DFT results

| formula | space group | case | functional | remark | ω_max(Γ) [cm⁻¹] | lab value |
|---|---|---|---|---|---|---|
| Ni₂Si | I4/mmm | - | SevenNet-0 (machine-learned potential) | doubtful; without LO-TO splitting | 390 | - |
| Pt₂CoNiSi₄ | Pm | - | MACE-MPA-0 (machine-learned potential) | without LO-TO splitting | 418 | - |
| ordered GaP₀.₅As₀.₅ | P3m1 | - | PBE | without LO-TO splitting | 353 | - |
| ZnCl₂ | - | 2D sheet, -2% biaxial strain in its plane | PBE | without LO-TO splitting | 283 | - |
| LaS | Fm3̄m | on the lattice of LaSe | PBEsol | without LO-TO splitting | 218 | - |
| Mn₃Cu₃SbP₂ | P6̄ | - | MACE-MPA-0 (machine-learned potential) | not the ground state; without LO-TO splitting | 294 | - |
| AuAg2Sn | P3m1 | - | PET-OMat-S (machine-learned potential) | without LO-TO splitting | 148 | - |
| w-BN | P6₃mc | - | PBE | without LO-TO splitting | 1116 | BN (hexagonal, AA' stacking, P63/mmc): highest zone-centre phonon = 1366 cm⁻¹ (Raman spectroscopy) |